Computed values

The (100) surface of VCoCu (space group I4mm, No. 107) (4.5 Å thick film) was studied in PBE, where its magnetic moment equals 0.29 μB/atom.
Within PBEsol, TaNbAl6 (space group C2/m) is found to have a lattice constant a of 9.348 Å, a lattice constant b of 3.823 Å and a lattice constant c of 7.646 Å.
A sheet of ReAg2Cl6 (space group R-3) (2 layers) was studied in HSE06@PBE, where its electron affinity equals 4.76 eV.
Within r2SCAN, a film with its surfaces parallel to the (001) planes of palladium diarsenide (thickness: approx. 9 Å) is found to have a work function of 4.98 eV.
Within PBEsol+D3, GaAl2N3 (space group Cmc21) is found to have a calculated widest gap near the Fermi level of 3.333 eV and a calculated gap between filled and empty levels of 3.333 eV. Measurements on GaAl2N3 (alloy, P63mc) find a band gap of 4.87 eV (film, optical transmittance and reflectance).
Within PBEsol, the (100) surface of LaSiGeTaO8 (space group I-4m2, No. 119) (10.4 Å thick film) is found to have a surface energy of 0.63 J/m2.
Within MACE-MPA-0 (machine-learned potential), Hf2ZrSnO8 (space group I-42m, No. 121) is found to have a volume of 11.6 Å³/atom.
silicon was studied in PBEsol, where its volume equals 20.1 Å³/atom. In the lab, Si (Fd-3m) shows a volume of 20.02 Å³/atom (diffraction).
lanthanum copper oxysulfide (space group P4/nmm, No. 129) was studied in PBE+D3(BJ), where its calculated smallest direct gap equals 1.768 eV. As measured, LaCuOS (P4/nmm) has a band gap of 3.1 eV (298 K).
Within LDA, the (110) surface of tetragonal silicon disulfide (space group I-42d, No. 122) (13.3 Å thick film) is found to have a mean distance to the nearest neighbour of 2.089 Å, a distance between the film's outermost nuclei of 12.60 Å and a shortest distance between two atoms of 1.940 Å.
The (10-10) surface of magnesium sulfide (space group P63mc, No. 186) (7.0 Å thick film) was studied in MACE-MPA-0+D3(BJ) (machine-learned potential), where its surface energy equals 0.78 J/m2.
Within PET-OMAD-S (machine-learned potential), the (100) surface of MoSiO4 (space group Cmmm, No. 65) (9.5 Å thick film) is found to have a surface energy of 1.78 J/m2.
The neutral vacancy in face-centered tetragonal indium (27-atom cell, chemical potentials of the pure elements) was studied in PBE, where its formation energy equals 0.40 eV. Experiment gives In (I4/mmm) a vacancy formation energy of 0.45 eV.
The (010) surface of CoB (space group Pnma) (9.1 Å film) was studied in WC (remark: doubtful), where its density of states within about 0.2 eV of the Fermi level equals 0.272 states/eV per atom.
Within SevenNet-l3i5+D3(BJ) (machine-learned potential), hafnium germanate (space group I41/a, No. 88) is found to have a formation energy of -2.69 eV/atom.
C substituting for P in Al4PAs3 (space group Pmm2) (under -2.4% of biaxial strain in the (001) plane, 1 in 4) was studied in LDA (remark: doubtful: it includes the strain energy of another functional's geometry), where its substitution energy equals 2.35 eV.
A neutral interstitial Li atom in ordered Ge0.2Si0.8 (space group Cm, No. 8) (supercell of 30 atoms, under silicon-rich conditions) was studied in PET-OMat-S (machine-learned potential), where its formation energy equals 0.26 eV.
The (110) surface of aluminum antimonide (6.5 Å thick film) was studied in HSE06, where its electron affinity equals 4.95 eV. In experiments on the (110) surface of AlSb (F-43m), the electron affinity is 3.65 eV (single crystal, (110) face, photoelectric threshold minus gap).
A sheet of Sn2SiGeS8 was studied in PBE, where its electron affinity equals 5.67 eV.
Within r2SCAN, Hf2TiSnO8 (space group Immm, No. 71) is found to have an electron effective mass of 0.84 m_e.
Within HSE06@PBE, the (010) surface of HfZrO4 (space group Pmmn) (3.6 Å film) is found to have an ionization potential of 7.27 eV.
Within PBEsol, neutral Ga on the P site (next to 3 Al and 1 Ga) in ordered Ga0.5Al0.5P (space group R3m, No. 160) (28 atoms per supercell) is found to have a net spin moment of the cell of 2.001 μB and a largest spin moment on one atom of 0.339 μB.
The (10-10) surface of Cd6Te5Se (space group P31m, No. 157) (6.9 Å thick film) was studied in PET-OMat-S+D3(BJ) (machine-learned potential), where its surface energy equals 0.35 J/m2.
Hf2TiC3 (space group Cmmm, No. 65) was studied in r²SCAN+rVV10, where its density of states within about 0.4 eV of the Fermi level equals 0.126 states/eV per atom.